Computed values

We ran PBE on HfZr₂N₃ (I4/mmm) and found that its density is 9.331 g cm⁻³, its mean nearest-neighbour (NN) spacing is 2.266 Å, its lattice parameter a is 3.232 Å, its unit-cell parameter c is 13.73 Å and its average distance from the Zr site to its 6 nearest neighbors is 2.294 Å.

We ran PBEsol on Zr₃GeO₈ (R3̄m) and found that its density is 6.292 g cm⁻³, its mean nearest-neighbour (NN) spacing is 2.120 Å, its lattice parameter a is 3.548 Å, its unit-cell parameter c is 34.44 Å and its average distance from the Ge site to its 8 nearest neighbors is 2.096 Å.

We ran PBEsol on ScCd2NbO6 (P4/mmm) and found that its density is 6.000 g cm⁻³, its mean nearest-neighbour (NN) spacing is 2.091 Å, its lattice parameter a is 3.976 Å, its unit-cell parameter c is 8.031 Å and its average distance from the Nb site to its 6 nearest neighbors is 1.975 Å.

We ran PBEsol on TiRh (R3̄m) and found that its density is 8.403 g cm⁻³, its mean nearest-neighbour (NN) spacing is 2.624 Å, its lattice parameter a is 2.927 Å, its unit-cell parameter c is 12.05 Å and its shortest interatomic distance involving Rh is 2.624 Å. In the lab, TiRh (phase not stated) shows a density of 8.31 g/cm³.

When SrN2 (I4/mmm) is calculated with PBEsol, the density is 4.322 g cm⁻³, the mean nearest-neighbour (NN) spacing is 1.663 Å, the lattice parameter a is 3.777 Å, the unit-cell parameter c is 6.228 Å and the average distance from the Sr site to its 10 nearest neighbors is 2.692 Å. In the lab, SrN2 (I4/mmm) shows a = 3.805, c = 6.296 Å (298 K, powder X-ray diffraction).

We ran PBE on TaNbC (Cm) and found that its density is 11.24 g cm⁻³ and its mean nearest-neighbour (NN) spacing is 2.195 Å.

When WMoN₂ (P3̄m1) is calculated with PBE (remark: doubtful: the cells may differ in a second way, such as a distortion that only some of them made, so their differences needn't come from the stated change), the density is 12.61 g cm⁻³ and the mean nearest-neighbour (NN) spacing is 2.184 Å.

We ran PBEsol on Hg₂Be₃S₄Se (R3m) and found that its density is 5.644 g cm⁻³, its mean nearest-neighbour (NN) spacing is 2.223 Å, its lattice parameter a is 3.668 Å, its unit-cell parameter c is 48.13 Å and its average distance from the Be site to its 4 nearest neighbors is 2.189 Å.

When Fe5Co3Pd2 (P4/mmm) is calculated with PBEsol, the density is 9.336 g cm⁻³, the mean nearest-neighbour (NN) spacing is 2.482 Å, the lattice parameter a is 2.729 Å, the unit-cell parameter c is 15.98 Å and the average distance from the Pd site to its 12 nearest neighbors is 2.673 Å.

When Al₈P₇Sb (R3m) is calculated with PBE, the density is 2.631 g cm⁻³, the mean nearest-neighbour (NN) spacing is 2.397 Å, the lattice parameter a is 3.949 Å, the unit-cell parameter c is 77.72 Å and the average distance from the Sb site to its 4 nearest neighbors is 2.593 Å.

When La₂RuAlO₆ (P4/mmm) is calculated with PBEsol, the density is 7.278 g cm⁻³, the mean nearest-neighbour (NN) spacing is 2.059 Å, the lattice parameter a is 3.856 Å, the unit-cell parameter c is 7.700 Å and the average distance from the Ru site to its 6 nearest neighbors is 1.954 Å.

We ran PBEsol on Rb₂SrSnIBr₅ (Pmmm) and found that its density is 3.636 g cm⁻³, its mean nearest-neighbour (NN) spacing is 3.133 Å, its lattice parameter a is 5.798 Å, its b lattice parameter is 6.110 Å, its unit-cell parameter c is 11.65 Å and its average distance from the Sr site to its 6 nearest neighbors is 2.974 Å.

We ran PBE on anatase HfO₂ and found that its density is 8.108 g cm⁻³, its mean nearest-neighbour (NN) spacing is 2.078 Å, its lattice parameter a is 4.030 Å, its unit-cell parameter c is 10.62 Å and its shortest interatomic distance involving Hf is 2.078 Å. Measurements on HfO2 (tetragonal, P42/nmc) find a density of 10 g/cm³.

We ran rev-vdW-DF2 on GeSb2S4 (R-3m) and found that its density is 4.703 g cm⁻³, its mean nearest-neighbour (NN) spacing is 2.547 Å, its lattice parameter a is 3.481 Å, its unit-cell parameter c is 44.86 Å and its shortest interatomic distance involving Ge is 2.443 Å.

When PbSnZr₂O₆ (R3m) is calculated with PBEsol, the density is 6.910 g cm⁻³, the mean nearest-neighbour (NN) spacing is 2.086 Å, the lattice parameter a is 5.877 Å, the unit-cell parameter c is 14.56 Å and the average distance from the Sn site to its 3 nearest neighbors is 2.241 Å.

When GaAlP₂ (R3m) is calculated with PBEsol, the density is 3.245 g cm⁻³, the mean nearest-neighbour (NN) spacing is 2.361 Å, the lattice parameter a is 3.858 Å, the unit-cell parameter c is 18.90 Å and the average distance from the P site to its 4 nearest neighbors is 2.362 Å.

We ran PBEsol on HfSi₅C₆ (P3m1) and found that its density is 4.831 g cm⁻³, its mean nearest-neighbour (NN) spacing is 1.908 Å, its lattice parameter a is 3.149 Å, its unit-cell parameter c is 15.64 Å and its average distance from the Hf site to its 4 nearest neighbors is 2.093 Å.

We ran PBE on HfTa (R3̄m) and found that its density is 14.94 g cm⁻³, its mean nearest-neighbour (NN) spacing is 2.957 Å, its lattice parameter a is 9.653 Å and its unit-cell parameter c is 5.941 Å.

We ran LDA on InScSe2 (I4/mcm) and found that its density is 5.278 g cm⁻³, its mean nearest-neighbour (NN) spacing is 2.745 Å, its lattice parameter a is 7.676 Å, its unit-cell parameter c is 6.785 Å and its average distance from the Sc site to its 4 nearest neighbors is 2.561 Å.

We ran r²SCAN on SbAl5PAs5 (Cm) and found that its density is 3.884 g cm⁻³, its mean nearest-neighbour (NN) spacing is 2.452 Å, its lattice parameter a is 18.40 Å, its b lattice parameter is 4.026 Å, its unit-cell parameter c is 8.025 Å and its conventional unit cell angle β is 107.7 °.

We ran PBEsol on Nb₅P₆ (P6₃/mcm) and found that its density is 5.989 g cm⁻³, its mean nearest-neighbour (NN) spacing is 2.484 Å, its lattice parameter a is 6.008 Å, its unit-cell parameter c is 11.54 Å and its average distance from the P site to its 5 nearest neighbors is 2.503 Å.

We ran rev-vdW-DF2 on B2NSb (P3m1) and found that its density is 4.704 g cm⁻³, its mean nearest-neighbour (NN) spacing is 2.064 Å, its lattice parameter a is 2.745 Å, its unit-cell parameter c is 25.55 Å and its mean first-shell distance ⟨R⟩ for the Sb site is 2.599 Å.

When SrEuRu4Al6 (P6/mmm) is calculated with PBEsol, the density is 6.324 g cm⁻³, the mean nearest-neighbour (NN) spacing is 2.655 Å, the lattice parameter a is 5.558 Å, the unit-cell parameter c is 7.909 Å and the average distance from the Sr site to its 18 nearest neighbors is 3.345 Å.

We ran PBEsol on beta-pyrochlore RbOs₂O₆ (+3% uniaxial strain along [001]) and found that its density is 7.053 g cm⁻³, its mean nearest-neighbour (NN) spacing is 2.048 Å, its min. Os–1NN distance is 1.902 Å, its longest Os–X distance (X = first-shell neighbor) is 1.926 Å and its strain averaged over the two transverse directions is -0.822 %.